Computed values

Within PBE+D3(BJ), orthorhombic zirconium pentatelluride (ZrTe5) in Cmcm, No. 63 is found to have a mean atomic volume of 32 A^3/atom. MnAu2 in I4/mmm (at 15 GPa) was studied in AM05, where its total magnetic moment per atom equals 1.3 μ_B/atom. Experiment gives MnAu2 (I4/mmm) at ambient pressure a saturation moment per atom of 1.16 μB (in a saturating field, field-induced ferromagnetic state, above 20 kOe). Within GGA-PBE, orthorhombic Co2MoB4 in Immm, No. 71 (-2% [001] uniaxial strain) is found to have a mean atomic volume of 8 A^3/atom. As measured, unstrained Co2MoB4 (Immm) has a volume of 8.34 Å³/atom (diffraction). Within PBE+D3(BJ), orthorhombic Si4CGe3 in Amm2, No. 38 (+0.8% [010] uniaxial strain) (remark: doubtful) is found to have a DOS within ~0.2 eV of E_F of 0.111 states/eV per atom. trigonal Bi4PbTe7 in P-3m1, No. 164 was studied in PBE+D3(BJ), where its mean atomic volume equals 34 A^3/atom. WMoTe4 in Pm (-1% biaxial strain in the (001) plane) was studied in PBE+D3(BJ), where its a equals 6.237 Å, its lattice parameter b equals 3.447 Å, its lattice parameter c equals 13.62 Å, its ρ equals 8.964 g/cm3, its mean distance to the closest neighbouring atom equals 2.736 Å and its shortest Mo nearest-neighbour distance equals 2.697 Å. Within SevenNet-l3i5 (machine-learned potential), Mg2Al5 in I4/mmm is found to have a ΔH_f of 0.0 eV atom⁻¹. CdB2HfO6 in R-3 (+0.8% biaxial strain in the (0001) plane) was studied in HSE06@PBE, where its calculated band gap equals 5.7 eV. rock salt cesium chloride was studied in GW (G₀W₀@PBE), where its calculated band gap equals 7.6 eV. Experiment gives CsCl (CsCl type, Pm-3m) a band gap of 8.3 eV (mostly low-temperature values). Within r²SCAN, monoclinic NiPdGeSi in Pm, No. 6 (-1% [100] uniaxial strain) is found to have an a of 5.419 Å, a lattice parameter b of 3.455 Å, a lattice parameter c of 11.98 Å, a ρ of 7.874 g/cm3, a mean distance to the closest neighbouring atom of 2.362 Å and a shortest Pd nearest-neighbour distance of 2.379 Å. cubic SnTl4S4 in P-43m, No. 215 was studied in GGA-PBEsol (remark: without LO-TO splitting), where its highest phonon wavenumber at q = 0 (without LO–TO splitting) equals 322 cm-1. monoclinic ZnCu7 in P2/m, No. 10 was studied in AM05, where its mean atomic volume equals 11 A^3/atom. Within GGA-PBEsol, orthorhombic CoRhMoNb in Pmmm, No. 47 (at 7.5 gigapascals) is found to have a DOS within ~0.2 eV of E_F of 0.861 states/eV per atom and an average v_F of 4.954 10⁵ m/s. tetragonal SnCdCu2O4 in P4mm, No. 99 was studied in r2SCAN+rVV10, where its mean atomic volume equals 14 A^3/atom. tetragonal PZT 50/50 (Pb2ZrTiO6) in P4mm, No. 99 was studied in r²SCAN, where its ΔH_f equals -2.7 eV atom⁻¹. monoclinic Cr2TiHfN4 in P2/m, No. 10 was studied in SCAN (remark: doubtful), where its total magnetic moment per atom equals 0.5 μ_B/atom. CoPdGe2 in P21 was studied in GGA-PBE, where its average Co-site bond length (13 nearest neighbors) equals 2.792 Å. Within GGA-PBE, orthorhombic NbBiPb2O6 in Amm2, No. 38 (-3% (010) biaxial strain, out-of-plane dimension fixed) is found to have an electron band mass of 0.59 m_e. Within r²SCAN, chalcopyrite zinc tin phosphide is found to have a calculated band gap of 1.3 eV. Measurements on it find a band gap of 1.45 eV (chalcopyrite, 300 K, direct, undoped). Within GGA-PBE, tetragonal Al4Ga4Ni4Y in I4/mmm, No. 139 is found to have a maximum local spin moment of 0.000 Bohr magnetons. A 2D sheet of calcium hydride chloride (CaHCl) was studied in PBE0@PBE, where its IP equals 7.3 eV. CdHgCl4 in P-4m2 was studied in r2SCANh, where its calculated band gap equals 3.1 eV. Within rev-vdW-DF2, Pd2CuAl in P-6m2 (at 4 GPa) is found to have a DOS within ~0.2 eV of E_F of 0.499 states/eV per atom. PdAu in R-3m (+0.5% biaxial strain in the (0001) plane) was studied in GGA-PBE, where its DOS within ~0.2 eV of E_F equals 0.638 states/eV per atom and its average v_F equals 5.147 10⁵ m/s. Within PET-MAD-S 1.6 (machine-learned potential), monoclinic ZnHg2CdS4 in Cm, No. 8 ([010]–[100] shear strain: +1.5%) is found to have an E(ε) − E(0) of 0.233 meV/atom and a shear component of the stress tensor of 0.203 GPa. rhombohedral Zr2NO in R-3m, No. 166 was studied in GGA-PBEsol, where its mean atomic volume equals 12 A^3/atom. A 2D sheet of MoTaS4 (biaxially strained in plane by -1.6%) was studied in PET-OMAD-S (machine-learned potential), where its E(ε) − E(0) equals 6.830 meV/atom and its avg. in-plane σ_2D (tension > 0) equals -2.316 N/m. Within MACE-MPA-0+D3(BJ) (machine-learned potential), hexagonal sodium telluride (Na2Te) in P63/mmc, No. 194 (at 0.5 gigapascals) is found to have a mean atomic volume of 25 A^3/atom. Measurements on Na2Te (Fm-3m) at ambient pressure find a volume of 32.60 Å³/atom (diffraction). Within PET-MAD-S 1.6 (machine-learned potential), trigonal Ga2InScO6 in P-3m1, No. 164 (ε_biax = +2% in the (0001) plane) is found to have a mean atomic volume of 11 A^3/atom. Within PBE+D3(BJ), orthorhombic W2S3Se in Pmm2, No. 25 is found to have a mean atomic volume of 18 A^3/atom. Within vdW-DF-C09, CuCo5Te8 in F-43m is found to have a mean atomic volume of 21 A^3/atom. Within GGA-PBEsol, rhombohedral GaInSc2O6 in R3, No. 146 (-3% [0001] uniaxial strain) is found to have a reciprocal of the direction-averaged inverse hole effective mass of 1.502 m_e, an E(ε) − E(0) of 6.448 meV/atom and a uniaxial stress (tension positive) of -5.674 GPa.